Benchmark for L12 ZnPt3

Lattice constant a: calculated: r2SCAN meta-GGA 3.895 Å; DFT (PBEsol) 3.875 Å; DFT-LDA 3.844 Å; DFT (PBE) 3.928 Å | measured: 3.893 Å (diffraction)
Volume: calculated: DFT-LDA 14.2 Å³/atom; r2SCAN+rVV10 14.62 Å³/atom; TM 14.52 Å³/atom; DFT (PBEsol) 14.54 Å³/atom; optB88-vdW 15.3 Å³/atom; OFR2 14.62 Å³/atom; HSE06 hybrid DFT 14.72 Å³/atom; r2SCAN meta-GGA 14.78 Å³/atom; MS2 14.43 Å³/atom; TPSS 14.79 Å³/atom; MACE-MPA-0 (machine-learned potential) 15.14 Å³/atom; PET-MAD-S 1.6 (machine-learned potential) 14.77 Å³/atom; DFT (PBE) 15.16 Å³/atom; r2SCANh 14.67 Å³/atom | measured: 14.75 Å³/atom (diffraction)